{"formula": "cubic niobium palladium antimonide Nb6PdSb", "sg": "Pm-3", "xc": "r2SCAN meta-GGA", "formation energy per atom [eV per atom]": -0.2}
{"formula": "orthorhombic barium copper palladium oxide Ba2CuPdO4", "sg": "Pmmm", "xc": "r2SCAN meta-GGA", "formation energy per atom [eV per atom]": -1.8}
{"formula": "cubic intermetallic LiPt2", "sg": "Fd-3m", "xc": "r2SCAN meta-GGA", "formation energy per atom [eV per atom]": -0.5}
{"formula": "tetragonal lithium tetrafluoroborate (LiBF4)", "sg": "I-4", "xc": "r²SCAN0", "formation energy per atom [eV per atom]": -3.3, "measured": "LiBF4 (P3121): formation enthalpy -1838.4 kJ/mol (298 K)"}
{"formula": "tetragonal barium yttrium palladium oxide BaY2PdO5", "sg": "P4/mbm", "xc": "DFT (PBE)", "formation energy per atom [eV per atom]": -2.7}
{"formula": "YMg2Be3Si3", "sg": "P-6m2", "xc": "r2SCAN meta-GGA", "formation energy per atom [eV per atom]": -0.2}
{"formula": "monoclinic In2ZnTe2Se2", "sg": "C2", "xc": "r2SCAN meta-GGA", "formation energy per atom [eV per atom]": -0.6}
{"formula": "tetragonal Li4GeSe4", "sg": "I-42m", "xc": "HSEsol", "formation energy per atom [eV per atom]": -1.0}
{"formula": "RbBrCl2", "sg": "Pnma", "xc": "r²SCAN+rVV10", "formation energy per atom [eV per atom]": -1.3, "measured": "RbBrCl2 (phase not stated): formation enthalpy -116.2 kcal/mol (298 K)"}
{"formula": "monoclinic intermetallic Rb3Mg2PbBi3", "sg": "P2/c", "xc": "r²SCAN+rVV10", "formation energy per atom [eV per atom]": -0.5}
{"formula": "trigonal barium lead chloride BaPb2Cl6", "sg": "P-31m", "xc": "HSEsol", "formation energy per atom [eV per atom]": -1.7}
{"formula": "antifluorite Li2S", "sg": "Fm-3m", "xc": "r2SCAN meta-GGA", "formation energy per atom [eV per atom]": -1.5, "measured": "formation enthalpy -440 kJ/mol, or -1.52 eV/atom (298 K, thermochemical tables)"}
{"formula": "tetragonal WNBr3", "sg": "P-42_1m", "xc": "r²SCAN+rVV10", "formation energy per atom [eV per atom]": -0.5}
{"formula": "Ag3BiI6", "sg": "C2", "xc": "r²SCAN+rVV10", "formation energy per atom [eV per atom]": -0.4}
{"formula": "triclinic Y3NCl6", "sg": "P-1", "xc": "r²SCAN+rVV10", "formation energy per atom [eV per atom]": -2.6}
{"formula": "Ta3RuB4", "sg": "Immm", "xc": "DFT (PBE)", "formation energy per atom [eV per atom]": -0.5}